Simulation summary

- Ge₂As₂Te₅ [P3̄m1, #164]: DFT-LDA volume 25.8 A^3/atom
- TiTaWN₃ [Pm, #6]: DFT (PBEsol) volume 10.0 A^3/atom
- TiNbCo₆ [P6̄m2, #187]: optB86b-vdW (remark: doubtful) volume 11.5 A^3/atom
- WS2 [P63/mmc], -2% biaxial strain in the (0001) plane: vdW-DF-cx volume 17.1 A^3/atom; vs observed: unstrained WS2 (P63/mmc): volume = 17.68 Å³/atom (diffraction)
- HfZrO4 [P-4m2], +1% uniaxial strain along [110]: DFT (PBEsol) volume 11.0 A^3/atom
- Cu₂O [Pn3̄m, #224], +1.2% biaxial strain in the (001) plane: MACE-MPA-0 (machine-learned potential) volume 13.2 A^3/atom; vs observed: unstrained Cu2O (Pn-3m): volume = 12.96 Å³/atom (diffraction)
- CoNi₃Ge₄ [Pm, #6], -3% uniaxial strain along [001]: PET-OMat-S (machine-learned potential) volume 13.4 A^3/atom
- ErAgOS [I4̄m2, #119]: SevenNet-l3i5 (machine-learned potential) volume 17.9 A^3/atom
- Nb3VCN3 [Pmm2], -1% uniaxial strain along [010]: PET-OMAD-S (machine-learned potential) volume 10.2 A^3/atom
- α-CdSO₄: DFT (PBEsol) volume 12.3 A^3/atom; vs observed: volume = 12.12 Å³/atom (diffraction)
- Mg₂Cu₂S₃Se [P3m1, #156]: DFT (PBE) volume 21.7 A^3/atom
- Mg₂SiGeO₆ [R3, #146]: DFT-LDA volume 9.1 A^3/atom
- HgZnS₂ [Cm, #8]: DFT (PBEsol) volume 22.2 A^3/atom
- MoTaNbC3 [I4mm]: SevenNet-l3i5 (machine-learned potential) volume 11.1 A^3/atom
- CaIn2 [P63/mmc], +2.4% biaxial strain in the (0001) plane: DFT-LDA volume 26.0 A^3/atom
- Ba₂CaHf₃O₉ [Cmmm, #65]: MACE-MPA-0 (machine-learned potential) volume 14.5 A^3/atom
- CdMn2ZnTe4 [Cm], -1% biaxial strain in the (001) plane: MACE-MPA-0 (machine-learned potential) volume 32.8 A^3/atom
- SnGe [P6₃/mmc, #194], at 4 GPa: DFT (PBEsol) volume 22.1 A^3/atom
- LiAlO₂ [R3m, #160]: SevenNet-0 (machine-learned potential) volume 9.1 A^3/atom; vs observed: LiAlO2 (P41212): volume = 10.43 Å³/atom (345 K, diffraction)
- GeTi5C5Sn [Cm]: DFT (PBEsol) volume 11.7 A^3/atom
- PbSiGe₂ [R3m, #160], -1% uniaxial strain along [1-100]: DFT (PBEsol) volume 25.9 A^3/atom
- ScAlIn₂O₆ [R3, #146]: r2SCAN meta-GGA volume 11.3 A^3/atom
- LaMn₂O₄ [C2/c, #15]: PBE+U volume 13.2 A^3/atom
- CsLiSnN₂ [P4̄m2, #115], -0.5% biaxial strain in the (001) plane: PBEsol+D3(BJ) volume 18.6 A^3/atom